Calculated properties

When HfNb5 in C2/m, No. 12 (-1.5% strain along [100], no Poisson relaxation) is calculated with DFT-r2SCAN, the average nearest-neighbor distance ⟨d_NN⟩ is 2.799 Å, the shortest Hf–neighbor distance in the first coordination shell is 2.932 Å and the maximum first-shell bond length around hafnium is 3.354 Å.

We ran DFT-HSE06 on MgZnSn2As4 in Pc and found that its theoretical smallest direct gap is 0.979 eV.

We ran DFT-r2SCAN on InAuLi2 in F-43m, No. 216 and found that its volume is 17 Å3/atom. As measured, InAuLi2 (F-43m) has a volume of 16.90 Å³/atom (diffraction).

When TiZrHfBa3O9 in P3m1, No. 156 ((0001) plane strained biaxially by +1%) is calculated with optB88-vdW, the volume is 14 Å3/atom.

We ran DFT-r2SCAN on AlGaS2Se in Cm, No. 8 (uniaxial [010] strain of -2.4%) and found that its volume is 23 Å3/atom.

We ran DFT-PBEsol on CdZn2S2Te in Imm2 and found that its lowest q = 0 optical phonon frequency ν_opt (minus sign if imaginary) is 44.71 cm-1, its isotropic average of the lattice thermal conductivity tensor at room temperature is 6.363 W/m·K and its isotropic average of the lattice thermal conductivity tensor at room temperature in the absence of isotopic disorder is 6.572 W/m·K.

When ZnRb2GeTe4 in I-42m, No. 121 is calculated with PET-OMAD-S (machine-learned potential), the ΔE_f is -0.6 eV/atom.

When In4NP3 in R3m (+3% biaxial strain in the (0001) plane) is calculated with BEEF-vdW (remark: doubtful: the average over energy may be far from the value at the Fermi level itself, and can even change the other way), the electronic density of states near the Fermi level (within about 0.2 eV) is 0.056 states/eV per atom.

When ZnCdSn2P2As2 in C2 is calculated with DFT-HSE06, the frequency of the highest optical mode at Γ in the computed cell is 335.2 cm-1 and the CdSnPAs–ZnSnPAs mixing energy (I212121 endmembers as reference) is 6.080 meV/atom.

We ran r2SCAN+D4 on CdSrO2 in P3121, No. 152 (lattice parameters set to SrZnO2 values) (remark: without LO-TO splitting) and found that its top zone-centre optical mode is 686 cm-1.

We ran DFT-PBEsol on HfNbCGa in P63mc, No. 186 and found that its lowest q = 0 optical phonon frequency ν_opt (minus sign if imaginary) is 64.66 cm-1, its phonon-limited basal-plane resistivity at room temperature is 22.71 μΩ·cm, its phonon-limited electrical resistivity ρ_c at room temperature is 19.47 μΩ·cm, its e-ph coupling constant is 0.243 and its electronic mean free path at room temperature is 10.91 nm.

We ran PBEsol+SOC on VLaNaO4 in P4/nmm, No. 129 (remark: not the ground state) and found that its magnetic moment per atom is 0.1 μB per atom.

When CsHSe in I4mm is calculated with HSEsol, the theoretical band gap is 3.4 eV.

We ran PET-OMat-S+D3(BJ) (machine-learned potential) on Cs2TeCl4Br2 in I4/mmm and found that its incompressibility is 12 GPa.

When PtSrGe3 in I4mm, No. 107 is calculated with PET-OMat-S (machine-learned potential), the lowest q = 0 optical phonon frequency ν_opt (minus sign if imaginary) is 79.55 cm-1.

When Nb2Ta2Hf in C2/m, No. 12 (lattice parameters set to TiTa2Nb2 values) is calculated with DFT (LDA), the electronic density of states near the Fermi level (within about 0.2 eV) is 1.452 states/eV per atom.